crystal	space group	case	functional	remark	result	expt.
zinc-blende CdS	#216	+0.75% shear strain between [110] and [001]	r²SCAN+D4	-	effective mass of electrons 0.15 m₀	unstrained CdS (P63mc): electron mass = 0.21 m_e (average weighted mass)
Ti2WB2	P4/mbm	-	HSE12s	-	density of states within about 0.2 eV of the Fermi energy 0.339 states/eV per atom	-
Ta3WS6	#146	-	PET-OMat-S (machine-learned potential)	-	incompressibility 129 GPa	-
C6H8N2O2	P21/c	-	r²SCAN+D3(BJ)	-	lattice constant a 3.966 Å; lattice parameter b 8.880 Å; lattice parameter c 8.805 Å; crystal density 1.533 g/cm³; average nearest-neighbor distance 1.162 Å; conventional unit cell angle β 101.8 deg	a = 3.997, b = 8.918, c = 8.925 Å (single crystal, 173 K, single-crystal X-ray diffraction, on the paper's own axes)
MoIr3Al2	#123	-	SG4	without LO-TO splitting	highest optical phonon frequency at Γ 422 cm-1	-
Nb3Ru2Mo2	#166	-	DFT (PBEsol)	-	density of states within about 0.2 eV of the Fermi energy 0.921 states/eV per atom; Hill shear modulus 99.25 GPa; polycrystalline Young's modulus (Hill) 262.7 GPa; second-order elastic constant C11 381.2 GPa; second-order elastic constant C12 187.6 GPa; second-order elastic constant C13 181.6 GPa	-
HfZr2Ni4Ge4	#71	+0.5% uniaxial strain along [100]	hybrid DFT (HSE06)	-	volume 14.9 A^3/atom	-
C3H2F6O4S2	#4	-	EV93	-	calculated min. direct gap 5.759 eV	-
NiWSb2	#194	-	DFT (PBEsol)	-	incompressibility 145 GPa	-
AgSbTe2	#166	-	DFT (PBEsol)	-	density of states within about 0.2 eV of the Fermi energy 0.272 states/eV per atom; mean carrier speed at the Fermi energy 7.155 10⁵ m/s; Hill shear modulus 21.39 GPa; polycrystalline Young's modulus (Hill) 57.50 GPa; relative energy vs. the Cmmm polymorph -80.07 meV atom⁻¹; Poisson's ratio νH in the Hill approximation 0.344	-
Sc2Rh4ZnSn	#166	-	DFT (LDA)	doubtful: it includes the strain energy of another functional's geometry	formation enthalpy -0.87 eV atom⁻¹	-
Ba2Ca2LiZn	#38	-	DFT (LDA)	doubtful: it relaxed to a cell whose proportions differ from the given one's by over 8%	formation enthalpy -0.02 eV atom⁻¹	-
RuCuF6	#163	-	DFT (PBEsol)	-	formation enthalpy -1.65 eV atom⁻¹	-
La4HF3Cl8	#44	at 0.5 GPa	HSE06+D3	-	longest H–X distance (X = first-shell neighbor) 2.382 Å; relative change in volume ΔV/V0 -2.686 %	-
C4F6	#166	+1% biaxial strain in the (0001) plane	TASK	-	calculated band-gap energy 7.17 eV	-
Pb2CdSnS4	P4mm	+1.5% biaxial strain in the (001) plane, other dimensions held	hybrid DFT (HSE06)	-	calculated min. direct gap 0.514 eV	-
Mg4Pt2PdZn	#166	-	DFT (PBEsol)	-	second-order elastic constant C33 204.3 GPa; second-order elastic constant C44 31.24 GPa; Poisson's ratio νH in the Hill approximation 0.363; longitudinal sound velocity vl (polycrystalline) 4.104 km s⁻¹; transverse acoustic velocity vT in polycrystalline form 1.905 km s⁻¹; Debye temperature from elastic constants 255.1 K	-
Tl-2212 (Ba2CaCu2Tl2O8)	-	at 12 GPa	DFT (r2SCAN)	-	relative change in volume ΔV/V0 -9.453 %	-
Mg3AsCl3	#6	-	hybrid DFT (HSE06)	-	calculated min. direct gap 2.352 eV; harmonic average of the effective mass of holes over crystal directions 0.528 m₀	-
CS2	Cmce	at 2 GPa	DD-r²SCANH	-	calculated band-gap energy 4.55 eV	-
BaPtSi3	#107	-1.5% biaxial strain in the (001) plane	DFT (PBEsol)	-	density of states within about 0.2 eV of the Fermi energy 0.312 states/eV per atom; E(ε) − E(0) 5.168 meV atom⁻¹; ⟨σ∥⟩ (tension positive) -3.055 GPa	-
Zr8V	I4/mmm	-	DFT (PBEsol)	-	crystal density 6.847 g/cm³; average nearest-neighbor distance 2.938 Å; lattice constant a 10.98 Å; lattice parameter c 3.142 Å; mean first-shell distance at the Zr site 3.158 Å	-
PdNi2InSb	#156	-	HISS+SOC	-	density of states within about 0.2 eV of the Fermi energy 0.354 states/eV per atom	-
Ta5Cr3	#123	-	PET-OMat-S (machine-learned potential)	-	formation enthalpy -0.03 eV atom⁻¹	-